Computed values

Formula & Symmetry & System & Method & Remark & Result & lab value \\
\hline
Ga$_{2}$AlN$_{2}$P & Imm2 & +0.5% biaxial strain in the (010) plane & HSE06 & - & theoretical minimum direct energy gap 1.275 eV; median photon energy hν for optical transitions 6.970 eV & - \\
zirconium tungsten titanium carbide ZrW$_{2}$TiC$_{4}$ & C2/m & +0.8% biaxial strain in the (001) plane & r²SCAN & - & longest center-to-vertex distance in the Ti coordination polyhedron 2.243 Å; strain perpendicular to the (001) plane -0.518 % & - \\
Ta$_{11}$Cr intermetallic & Cmmm & - & MACE-MPA-0 (machine-learned potential) & - & lowest zone-center optical phonon frequency (negative if imaginary) 75.15 cm^-1 & - \\
ReNiZn₄Cd₂ & P4/mmm, No. 123 & - & PBEsol & - & reflectance R at λ = 589 nm 44.49 %; n(589 nm) 3.311; k (589 nm) 2.296; n(193 nm) 0.943; k (193 nm) 2.366 & - \\
tin lead mercury sulfide Sn$_{2}$Pb$_{2}$HgS$_{5}$ & Cm & - & LDA & - & theoretical minimum direct energy gap 0.466 eV & - \\
cesium gold mercury telluride CsAuHgTe$_{2}$ & Cmme & - & MACE-MPA-0 (machine-learned potential) & without LO-TO splitting & highest Γ-point phonon frequency 186 cm^-1 & - \\
Y2InGa2N5 & I4mm & - & r²SCAN & - & theoretical density 6.678 g/cm^3; average nearest-neighbor distance 2.092 Å; a-axis length 3.363 Å; lattice parameter c 22.07 Å; average of the 6 shortest interatomic distances from the Y site 2.383 Å & - \\
Mn3Fe2Ni2 & Imm2 & at 15 GPa & PBEsol & doubtful & V/N 9.8 Å3/atom & - \\
MoAs2 & Cmc21 & +1% biaxial strain in the (001) plane & r²SCAN & - & V/N 17.3 Å3/atom & unstrained MoAs2 (C2): volume = 16.77 Å³/atom (diffraction) \\
BaMgAg2Au3 & C2 & - & MACE-MPA-0 (machine-learned potential) & without LO-TO splitting & highest Γ-point phonon frequency 230 cm^-1 & - \\
Sc2Rh4ZnSn & R-3m & - & r2SCAN+rVV10 & - & V/N 15.4 Å3/atom & - \\
lithium rhodium selenide LiRhSe$_{2}$ & P-3m1 & at 16 GPa & HSE06 & - & a-axis length 3.629 Å; lattice parameter c 5.226 Å; theoretical density 7.462 g/cm^3; average nearest-neighbor distance 2.456 Å; shortest Se–neighbor distance in the first coordination shell 2.442 Å; longest center-to-vertex distance in the Se coordination polyhedron 2.497 Å & - \\